Simulation summary

Crystal  Space group  Case  Theory  Remark  Result  experiment
PtSnSe4  P2/m  arsenic replacing selenium (next to 1 Pt and 2 Sn), on 1 of 16 sublattice sites  LDA  doubtful: it includes the strain energy of another functional's geometry  energy of substitution 0.79 eV  -
FeCo  Cmmm  -  PBEsol  -  volume per atom 11.0 Å^3/atom  FeCo (Pm-3m): volume 11.66 Å³/atom (diffraction)